Simulation summary

Formula  Space group  System  Method  Remark  Result  measured
Ta6Nb2CN3  #10  neutral missing nitrogen atom (VN) (site 1 of 3), 24-atom host supercell  HSE06 hybrid DFT  -  electronic DOS in a window of about ±0.4 eV centered on the Fermi energy 0.403 states/eV per atom  -
Ba2As  #139  -  PET-OMAD-S (machine-learned potential)  -  V/N 36.1 Å³ per atom  volume 38.07 Å³/atom (diffraction)
K4AgAuBr10  P4mm  -  DFT (PBEsol)  doubtful: the gap is so narrow that the bands may be inverted  electron effective mass m* 0.17 m₀  -
NbIr  #51  niobium-site tantalum (TaNb) (site 1 of 2), sublattice concentration 1/12  r2SCAN+SOC  -  substitution energy -0.14 eV  -
Nb5WMn4  #123  -  r2SCAN meta-GGA  -  electronic DOS in a window of about ±0.2 eV centered on the Fermi energy 0.521 states/eV per atom  -
Ta2NbVN4  #187  -  SevenNet-0 (machine-learned potential)  -  minimum optical phonon frequency ω_min at the Γ point (imaginary modes negative) 58.23 1/cm  -
fergusonite YNbO4  C2/c  Hf substituting for Nb, 1 in 4  r2SCAN+rVV10  -  calculated widest band gap in the vicinity of the Fermi level 3.915 eV; calculated HOMO-LUMO energy gap ΔE_HL 0.000 eV  undoped YNbO4 (C2/c): band gap 4.1 eV
Cs2Cd2Br5Cl  #139  -  DFT (PBEsol)  -  E_f -1.41 eV/atom  -
Ta2Sn3Se10  #164  -  HSE03  -  electronic DOS in a window of about ±0.4 eV centered on the Fermi energy 0.250 states/eV per atom  -
CaPb  #123  -  HSE06 hybrid DFT  -  electronic DOS in a window of about ±0.2 eV centered on the Fermi energy 0.314 states/eV per atom  -
Fe2CoPdNi2  C2/m  -  MACE-MPA-0 (machine-learned potential)  -  E_f 0.02 eV/atom  -
ZrTaSn2S8  #10  tin-site antimony (SbSn) (site 2 of 2), sublattice concentration 1/4  optB88-vdW  doubtful: it includes the strain energy of another functional's geometry  substitution energy 0.97 eV  -
(0001)-oriented Mg2RuIn surface  #194  8.3 Å thick film  rMS-RPBEl  -  electronic DOS in a window of about ±0.2 eV centered on the Fermi energy 0.607 states/eV per atom  -
Sb4SSeTe4  #160  neutral missing tellurium atom (VTe) (site 3 of 4), 40-atom supercell, referenced to the pure elements  optB86b-vdW  doubtful: it includes the strain energy of another functional's geometry  energy of formation 1.74 eV  -
PtCoO2  R-3m  -  vdW-DF3-opt1  -  electronic DOS in a window of about ±0.4 eV centered on the Fermi energy 0.238 states/eV per atom  -
Ga4TeSeS2  #6  sheet, 2 layers thick  mTASK  -  calculated band gap E_g 2.38 eV  -
indium bismuthide  #87  neutral missing bismuth atom (VBi), 24-atom host supercell  DFT (PBEsol)  -  electronic DOS in a window of about ±0.4 eV centered on the Fermi energy 0.540 states/eV per atom  -
Mn2GeBr6  #12  -  LDA+U  doubtful: differences from other cells or methods may come from unequal k-meshes, smearings or other settings  electron effective mass m* 0.59 m₀  -
V3Mo2Al  #123  -  DFT (PBEsol)  -  V/N 14.1 Å³ per atom  -
(11-20)-oriented MgBeSe2 surface  #156  7.8 Å thick film  DFT (PBEsol)  -  specific surface energy 0.34 J/m2  -
(001)-oriented MgScGa surface  #62  16.6 Å thick film  r2SCAN meta-GGA  -  specific surface energy 1.37 J/m2  -
(311)-oriented L1₂-ordered Pt3Ag surface  -  4.8 Å thick film  HSE06 hybrid DFT  -  calculated band gap E_g 0.00 eV  -
RbAgS3  -  (001) film, ca. 10 Å thick, in the ordered crystal's own setting, outermost S sites occupied by Te  DFT-LDA  -  ionization potential (IP) 4.92 eV  -
NbMo3Se6Te2  #1  -  DFT-LDA  -  electronic DOS in a window of about ±0.4 eV centered on the Fermi energy 0.335 states/eV per atom  -
Ti4TaRu  #12  -  r2SCAN meta-GGA  -  electronic DOS in a window of about ±0.2 eV centered on the Fermi energy 1.068 states/eV per atom  -
(100)-oriented LaCuIn2 surface  #63  9.0 Å thick film  r2SCAN+SOC  -  electronic DOS in a window of about ±0.2 eV centered on the Fermi energy 0.530 states/eV per atom  -
(100)-oriented Sr2Mn3As2O2 surface  #139  5.8 Å thick film  vdW-DF  -  electronic DOS in a window of about ±0.2 eV centered on the Fermi energy 0.526 states/eV per atom; spin polarization P close to the Fermi level -45.80 %; largest local spin magnetic moment μ_spin 4.115 μB  -
bismuth sulfobromide  #11  sheet, 3 layers thick  r2SCAN+D3(BJ)  -  ionization potential (IP) 6.65 eV  -
LaCo2BP  #107  neutral phosphorus antisite on the boron site (PB), 25-atom host supercell  HSE06 hybrid DFT  -  electronic DOS in a window of about ±0.4 eV centered on the Fermi energy 0.329 states/eV per atom  -
Sr3TaGa2O9  #164  neutral missing gallium atom (VGa), 30-atom supercell, referenced to the pure elements  r2SCAN meta-GGA  -  energy of formation 10.93 eV  -
(010)-oriented orthorhombic copper germanium selenide surface  #44  5.8 Å thick film  r2SCAN+D3(BJ)  -  WF 4.89 eV  -
Au5Ag4Al  #123  -  PET-MAD-S 1.6 (machine-learned potential)  -  minimum optical phonon frequency ω_min at the Γ point (imaginary modes negative) 27.66 1/cm  -